| Formula | Symmetry | Case | Theory | Remark | Highest zone-center phonon frequency [cm⁻¹] | observed |
|---|---|---|---|---|---|---|
| Be2CdZn2S5 | R3m | at 4 GPa | PBEsol | without LO-TO splitting | 650 | - |
| Cd2SiGePAs3 | P1 | on the lattice of Zn2SiGePAs3 | PBEsol | without LO-TO splitting | 500 | - |
| YLuV2Se8 | I-4 | +0.75% biaxial strain in the (001) plane | r²SCAN | without LO-TO splitting | 342 | - |
| rhombohedral tin monotelluride | R-3m | +1.5% biaxial strain in the (0001) plane, other dimensions held | optPBE-vdW | without LO-TO splitting | 156 | - |
| triclinic ZnPbSn₂P₃Sb | P1 | -0.5% biaxial strain in the (100) plane | r²SCAN | without LO-TO splitting | 336 | - |
| B2 CoGa | Pm-3m | - | HISS | without LO-TO splitting | 250 | - |
| hexagonal Hf₂ScN | P6₃/mmc | +2.4% uniaxial strain along [11-20] | r²SCAN | without LO-TO splitting | 490 | - |
| SiP | R-3m | - | LDA | without LO-TO splitting | 561 | SiP (Cmc21): highest zone-centre phonon 554 cm⁻¹ (polarised Raman) |
| hexagonal RhAl₃ | P6₃/mmc | - | PET-OMat-S (machine-learned potential) | without LO-TO splitting | 370 | - |
| trigonal RbLiCdF₆ | P312 | - | PET-MAD-S 1.6 (machine-learned potential) | without LO-TO splitting | 463 | - |
| beta-lead(IV) oxide | P4₂/mnm | - | PBEsol | without LO-TO splitting | 615 | highest zone-centre phonon 653 cm⁻¹ (Raman) |
| tetragonal Ta₂Cu₃IrAl₂ | P4mm | - | PBEsol | without LO-TO splitting | 334 | - |